Computed values

* KBrF$_2$ (space group P6$_3$/mmc, hexagonal): r²SCAN volume per atom 23.9 Å^3/atom
* Ba$_4$N$_2$HI (space group R$\bar{3}$m, rhombohedral): optB88-vdW volume per atom 28.5 Å^3/atom
* intermetallic HfIrCu (space group Cmcm, orthorhombic), (010) plane strained biaxially by -0.75%: rVV10 density of states N(E) averaged over approximately E$_F$ ± 0.2 eV 0.542 states/eV per atom
* zinc-blende BP (space group F-43m): GGA-PBEsol volume per atom 11.6 Å^3/atom; vs experimental value: volume = 11.77 Å³/atom (diffraction)
* strontium metaplumbate (space group C2/m, monoclinic): r²SCAN (remark: without LO-TO splitting) highest phonon wavenumber at q = 0 (without LO–TO splitting) 601 1/cm
* tungsten(V) oxytrichloride (space group Cmcm, orthorhombic): optPBE-vdW volume per atom 23.2 Å^3/atom
* ZrCuSi2 (space group P4/nmm), on the lattice of ZrCuGe2: HSE density of states N(E) averaged over approximately E$_F$ ± 0.2 eV 0.341 states/eV per atom
* copper bismuth sulfide (CuBiS$_2$) (space group Pnma, orthorhombic), [001] axis strained uniaxially by -1.6%: sX-LDA theoretical E$_g$^dir 1.407 eV; vs experimental value: unstrained CuBiS2 (Pnma): band gap = 1.65 eV
* CTe2 (space group Pa-3), at 1.5 GPa: r²SCAN+D3(BJ) (remark: without LO-TO splitting) highest phonon wavenumber at q = 0 (without LO–TO splitting) 1113 1/cm
* intermetallic Nb$_4$Au (space group C2/m, monoclinic): r²SCAN crystal density 10.62 g/cm^3, average nearest-neighbor distance ⟨d$_{NN}$⟩ 2.747 angstrom, unit-cell edge length a 13.60 angstrom, lattice parameter b 4.788 angstrom, unit-cell parameter c 2.747 angstrom, β angle of the conventional unit cell 96.21 deg
* W$_3$VCN (space group Imm2, orthorhombic): r²SCAN longest C bond length in the first coordination shell 2.130 angstrom
* intermetallic Mg$_2$Y$_3$Lu (space group P4/mmm, tetragonal): GGA-PBEsol lowest ω$_{opt}$(Γ) (< 0 if imaginary) 66.69 1/cm